Computed values

Task: estimate the r²SCAN result for Na2BiSb in Fm-3m, cubic.
Answer: computed bandgap energy 0.0 eV

Task: estimate the r²SCAN result for NaBa2Cu3As3 in P-62m, hexagonal.
Answer: net magnetic moment μ 0.0 μB per atom

Q: What does r²SCAN give for La3AlO6 in Cmc21, orthorhombic?
A: The max. k_t² is 0.1 %, the maximum longitudinal piezoelectric strain coefficient is 1.5 pC/N, the largest e33 over all crystal orientations is 0.20 C m⁻², the highest e31,f of a substrate-clamped film is 0.47 C m⁻², the largest g33 over all crystal orientations is 9.6 mV m/N and the highest thin-film figure of merit for energy harvesting (e31,f²/ε) is 1.6 GPa.

Task: estimate the r²SCAN result for sulvanite-type Cu3NbSe4.
Answer: electronic dielectric permittivity εel (r2SCAN meta-GGA) 6.56

Q: What does the study of doping limits (r²SCAN+rVV10, against HSE06's band edges) give for K2NiF4-type Ba2SnO4?
A: The p-type pinning energy relative to the VBM is 0.65 eV and the n-type dopability limit below the conduction-band minimum (CBM) is -0.02 eV.

Task: estimate the optB86b-vdW result for ZnSb2O3Cl2 in Pnma, orthorhombic.
Answer: net magnetic moment μ 0.0 μB per atom

Task: estimate the r²SCAN+rVV10 result for Pa5SnSb3 in P63/mcm.
Answer: mean atomic volume 25 Å^3/atom

Task: estimate the HSE06 result for CaLaAlO4 in I4mm, tetragonal.
Answer: computed bandgap energy 4.5 eV

Task: estimate the r²SCAN result for CaCu2Si2 in I4/mmm.
Answer: net magnetic moment μ 0.0 μB per atom

Q: What does r²SCAN give for Li6Mg3N4 in P3m1, trigonal?
A: The E_f is -0.7 eV atom⁻¹.

Q: What does DD-r²SCANH with spin-orbit coupling give for TlSeH in I4/m?
A: The computed bandgap energy is 1.2 eV.

Q: What does r²SCAN+rVV10 give for SbAs in R3m, rhombohedral?
A: The spectral bandwidth of optical hyperbolicity is 0.00 eV, the chroma C* is 6, the CIELAB lightness is 84, the redness (a*) is 1, the colour coordinate b* is -6 and the plasma energy (minimum over polarisation directions) is 2.26 eV.

Q: What does r²SCAN give for KLiZnO2 in P3m1, trigonal?
A: The electron effective mass for density of states calculations is 0.35 m0, the m*e along the lightest axis is 0.33 m0, the effective electron mass mn* in the direction of largest mass is 0.43 m0, the splitting between the lowest and next conduction bands at the conduction band minimum is 3.37 eV, the density of states effective mass of holes mdh is 5.41 m0 and the hole effective mass in the lightest direction is 2.20 m0.

Q: What does Boltzmann equation in PET-MAD (on a structure that the potential relaxed and DFT didn't) give for MgSeO4 in Cmcm, orthorhombic (temperature: 300)?
A: The directionally averaged lattice contribution to the thermal conductivity at 300 K (MLFF + BTE) is 8.30 W m-1 K-1, the κph at 300 K along the most thermally conductive direction, from the BTE using a machine learning potential (MLP) is 10.50 W m-1 K-1, the κL along the lowest-κ direction at 300 K (MLIP, BTE) is 6.60 W m-1 K-1, the ratio of largest to smallest principal lattice thermal conductivity at 300 K from the phonon Boltzmann equation with a machine-learnt potential is 1.59, the directionally averaged lattice thermal conductivity κL of the isotopically pure crystal at 300 K from the phonon BTE with an ML potential is 8.40 W m-1 K-1 and the average phonon linewidth-to-frequency ratio at 300 K from the Boltzmann transport equation with a machine-learned interatomic potential is 1.7 %.

Task: estimate the r²SCAN result for Mg2Mn3Se3S2 in I4/mmm, tetragonal.
Answer: mean atomic volume 19 Å^3/atom

Q: What does r²SCAN give for NaVWO6 in Ima2, orthorhombic?
A: The density is 4.56 g/cm³, the energy relative to competing phases is 68 meV atom⁻¹ and the cohesive energy of the solid is 5.77 eV atom⁻¹.

Q: What does HSE06 give for AgTaO3 in R-3c?
A: The E_f is -2.1 eV atom⁻¹.

Q: What does r²SCAN give for ScMo3B4 in Pmm2?
A: The computed bandgap energy is 0.0 eV.

Q: What does a Pourbaix diagram (r²SCAN, with tabulated energies of ions and oxides) give for LuPdAs in P-62m, hexagonal (pH: 7)?
A: The Pourbaix decomposition energy at pH 7 and 1.23 V is 4.13 eV atom⁻¹, the fraction of non-O, non-H atoms dissolved or released as gas at pH 7 and 1.23 V is 0.0 % and the Pilling–Bedworth ratio for the O-containing solids formed at pH 7 and 1.23 V is 1.8.

Q: What does optB86b-vdW give for BaRh2P2 in I4/mmm, tetragonal?
A: The net magnetic moment μ is 0.0 μB per atom.

Q: What does PBEsol, quasi-harmonic to first order give for NiSi4P3 in Pmm2?
A: The PBEsol coefficient of linear thermal expansion (CLTE) at 300 K, averaged over the three axes is 3.2 ppm/K, the mean linear CTE (300–1000 K, PBEsol) is 4.4 ppm/K, the average Grüneisen parameter at 300 K (PBEsol) is 0.52 and the (∂P/∂T)_V at 300 K from PBEsol is 1.01 MPa/K.

Task: estimate the r²SCAN result for Gd3B2N4 in Immm, orthorhombic.
Answer: incompressibility 165 GPa

Task: estimate the rev-vdW-DF2 result for Tl2IBr in Pmma, orthorhombic.
Answer: E_f -0.7 eV atom⁻¹

Q: What does r²SCAN+rVV10 give for ZrSeS in P-3m1, trigonal?
A: The density is 4.62 g/cm³, the energy relative to competing phases is 6 meV atom⁻¹ and the cohesive energy of the solid is 5.60 eV atom⁻¹.